At the DFT (r2SCAN) level, Fr2Tl2I3Br (Pm) (+2% uniaxial strain along [001]) shows a lowest q = 0 optical phonon frequency ν_opt (minus sign if imaginary) of 14.31 1/cm.
At the hybrid DFT (HSE06) level, TiZr2Cu3N6 (No. 12) shows a formation enthalpy of -0.4 eV atom⁻¹.
At the hybrid DFT (HSE06) level, WAlSe3S (Amm2) shows a calculated energy gap of 0.0 eV.
Experiment gives CuInSe2 (I-42d) a Poisson's ratio of 0.35 (polycrystal, 295 K, from pulse-echo speeds of sound). According to PET-MAD-S 1.6 (machine-learned potential), CuInSe2 (I-42m) has a single-crystal elastic constant C44 of 5.23 GPa and a ν (Hill average) of 0.316.